[HSE06 hybrid DFT] Fe4N3 in I4/mmm, spins ferromagnetic: calculated E_gap = 0.0 eV
[GW (G0W0 from HSE06)] N in Cmcm, external pressure of 3 GPa: calculated E_gap = 12.8 eV; vs measured: N2 (Pa-3): optical gap = 8.5 eV (film, 6 K, VUV absorption)
[r2SCAN-L] Hf8V in I4/mmm: calculated E_gap = 0.0 eV
[GGA-PBEsol] SrCoPdO6 in P-31c: calculated E_gap = 0.0 eV
[PBEsol+DMFT] VCo2Ga in P4/mmm, P4/mmm ordering, 33% unlike pairs: calculated E_gap = 0.0 eV
[HSEsol] Tl2ZnF4 in I4/mmm: calculated E_gap = 4.8 eV
[TM] Ag5Sn2 in P-1, (010) biaxial strain, ε = -0.8%: calculated E_gap = 0.0 eV
[HSE06+D3] CO2 in R-3m: calculated E_gap = 8.4 eV
[HSE06 hybrid DFT] AlYMg2 in Fm-3m: calculated E_gap = 0.0 eV
[HSE06 hybrid DFT] AgCuCdSiTe4 in I-4: calculated E_gap = 1.2 eV
[HSE12] Al5PSb4 in R3m, (0001) biaxial strain, ε = +0.5%: calculated E_gap = 1.1 eV
[LAK] YAlGeO5 in Pbam, +3.38% shear strain between [100] and [001]: calculated E_gap = 5.0 eV
[HSE12] NaLi2AcP2 in P-3m1: calculated E_gap = 1.7 eV
[r2SCAN meta-GGA] HfCo5 in Cmmm: calculated E_gap = 0.0 eV
[HSE12s] GeSeTe, atomically thin sheet: calculated E_gap = 0.0 eV
[rMS-RPBEl] HfAg in P4/nmm: calculated E_gap = 0.0 eV
[HSE06 hybrid DFT] Pb4HgSe2Te3 in I4mm: calculated E_gap = 0.0 eV
[SCC-DFTB+LJ (tight binding)] C10H6S2 in P-1, external pressure of 0.5 GPa: calculated E_gap = 2.8 eV
[HSE06 hybrid DFT] Pb2SnMgTe4 in C2/m: calculated E_gap = 0.7 eV
[HSEsol] Ta5WMo6 in Immm: calculated E_gap = 0.0 eV
[DD-r2SCANH] fcc Rn, starting from cubic close packing: calculated E_gap = 8.3 eV
[PBEsol+DMFT] LaNi2AsN in Cmcm: calculated E_gap = 0.0 eV; vs measured: band gap = 0 eV (metallic, no gap)
[revM06] KNbS3 in Amm2 (remark: doubtful: the step to a band edge, which was taken from another method's bands, may not hold here): calculated E_gap = 2.0 eV
[QSGW] wurtzite CdS in P63mc: calculated E_gap = 2.9 eV; vs measured: band gap = 2.4 eV (greenockite)
[r2SCAN meta-GGA] CrMoFe2As4 in Pm: calculated E_gap = 0.0 eV
[r2SCAN meta-GGA] AgSn in P4mm: calculated E_gap = 0.0 eV
[HSE06 hybrid DFT] BaCaCo2O8 in C2: calculated E_gap = 2.4 eV
[r2SCAN meta-GGA] GaBiSe2 in P-1, on the lattice of GaBiS2: calculated E_gap = 0.0 eV
[PBEsol+D3(BJ)] Cd2Hg3S4Se in Imm2, lattice parameters set to Mg2Hg3S4Se values: calculated E_gap = 0.0 eV
[HSE06 hybrid DFT] Zr3SSe2Te3 in P3m1 (remark: doubtful): calculated E_gap = 0.3 eV
[r2SCAN+rVV10] LaRhPdSbAs in P4/nmm, (001) biaxial strain, ε = -3%: calculated E_gap = 0.0 eV
[HSE06 hybrid DFT] RbYBiH in R3m, lattice parameters set to RbInBiH values: calculated E_gap = 2.1 eV